DFT results

[r²SCAN+rVV10] TaS (R-3m, #166): volume = 19.0 Å³/atom
[the RPA on formation and cohesion (on r²SCAN's orbitals)] LiCl (P63mc, #186): cohesive energy by the RPA = 3.39 eV per atom, formation energy by the RPA = -2.09 eV per atom; vs measured: LiCl (Fm-3m): cohesive energy 682 kJ/mol (heats of formation), formation enthalpy -408 kJ/mol (298 K)
[r2SCAN meta-GGA] Ca2Fe7O11 (C2/m, #12): bulk modulus = 179 GPa
[r²SCAN+rVV10] Gd3NSe3 (Pnma, #62): largest atomic moment = 6.88 μB, magnetisation = 0.00 T, lead of parallel spins over the best other order = -4 meV per magnetic atom
[r2SCAN meta-GGA] Ba3Ti2O7 (I4/mmm, #139), (001) facet: ionization energy = 3.35 eV
[HSE06 hybrid DFT] PtAs2 (C2/c, #15): volume = 20.0 Å³/atom; vs measured: PtAs2 (Pa-3): volume 17.70 Å³/atom (diffraction)
[r²SCAN+DMFT at 600 K with a fixed double counting, paramagnetic] Y3Ni2Ga7 (Cmmm, #65): paramagnet's gap by DMFT = 0.0 eV, mass enhancement by DMFT = 1.10, electronic heat capacity coefficient γ by DMFT, per formula unit = 13.2 mJ/(mol K²), largest instantaneous local moment along one axis by DMFT = 1.00 μB, paramagnet's largest lasting local moment along one axis by DMFT = 0.00 μB
[HSE06 with spin-orbit coupling] Bi3SbS6 (P21/m, #11): calculated band gap = 1.42 eV
[r2SCAN meta-GGA] BiZnO2Cl (P21/m, #11): shear modulus = 20 GPa, Young's modulus = 52 GPa
[r2SCAN meta-GGA] LaBO3 (Pnma, #62), (011) facet: surface energy = 0.95 J/m2
[r2SCAN meta-GGA] PbMn2F6 (P-31m, #162): volume = 15.4 Å³/atom
[r2SCAN meta-GGA] CaP2 (Pna21): volume = 25.1 Å³/atom
[r²SCAN+rVV10] CuMg2V2O8 (P21/c, #14): bulk modulus = 117 GPa
[r²SCAN+U] Na2Ni3O5 (P-1, #2): largest atomic moment = 1.67 μB, magnetisation = 0.00 T, lead of parallel spins over the best other order = -42 meV per magnetic atom
[r2SCAN meta-GGA] ZnAlPS (Pmm2, #25): formation energy = -0.83 eV/atom
[r²SCAN+rVV10] Ca5Sb3Cl (P63/mcm, #193): volume = 27.7 Å³/atom